Compound, Space group, System, Functional, Remark, Result, measured
LiGaMo2O8, #2, (010) in-plane biaxial strain of -2.4%, DFT (r2SCAN), -, effective mass of electrons 4.81 mₑ, -
ZnSnO3 (zinc metastannate), #62, -, DFT (PBE), -, calculated E_g 1.04 eV, "ZnSnO3 (R-3): optical gap 3.7 eV (at an unstated temperature, by optical absorption)"
Hg6S5Se, #156, -, SevenNet-0 (machine-learned potential), -, lowest Γ-point phonon frequency excluding acoustic modes (imaginary reported as negative) 14.99 1/cm, -
Li12Au4SO11, #38, -, DFT (PBEsol), doubtful, effective mass of electrons 1.19 mₑ, -
GaBP2, #156, (0001) in-plane biaxial strain of +2%, GW (G0W0@PBEsol), -, calculated E_g 1.17 eV, -
CoPt2NiSi4, #6, -, DFT (PBEsol), -, mean density of states in a window of roughly ±0.2 eV centred on E_F 0.303 states/eV per atom, -
Ba2ScTaO6, #25, -, LAK, -, calculated minimum direct band gap 1.875 eV, "Ba2ScTaO6 (Fm-3m): band gap 4.66 eV (powder, diffuse reflectance)"
hexagonal cesium cadmium bromide, -, "+2% [11-20] uniaxial strain, lateral dimensions fixed", PET-OMAD-S (machine-learned potential), -, "elastic strain energy 0.989 meV per atom; σ (uniaxial, tension positive) 0.449 GPa", -
Zr2NbCN2, #6, -, MACE-MPA-0 (machine-learned potential), without LO-TO splitting, top zone-centre optical mode 589 1/cm, -
Li4Sb3Br3, Cm, -, PET-OMAD-S (machine-learned potential), -, formation energy -0.85 eV per atom, -
PtNi3, R-3m, -, DFT (PBEsol), -, average volume per atom 11.9 Å³/atom, -
Mo4S7Se, #6, (001) in-plane biaxial strain of -4.5%, PBE+D3(BJ), -, longest Se–X distance (X = first-shell neighbor) 2.501 Å; lattice strain perpendicular to the (001) planes 1.718 %, -
K2Na2OBr2, #139, -, DFT (PBE), -, average volume per atom 29.6 Å³/atom, -
3C-silicon carbide, -, -, PBEsol+D3(BJ), -, calculated E_g 1.26 eV, "band gap 2.3 eV (β (cubic, 3C))"
GaIn2BN4, #6, -, DFT (PBE), -, hole eff. mass (directional harmonic avg.) 0.222 mₑ, -
WP2 (tungsten diphosphide), #12, at 3 GPa, DFT (r2SCAN), -, average volume per atom 14.5 Å³/atom, WP2 (C2/m) at ambient pressure: volume 14.60 Å³/atom (diffraction)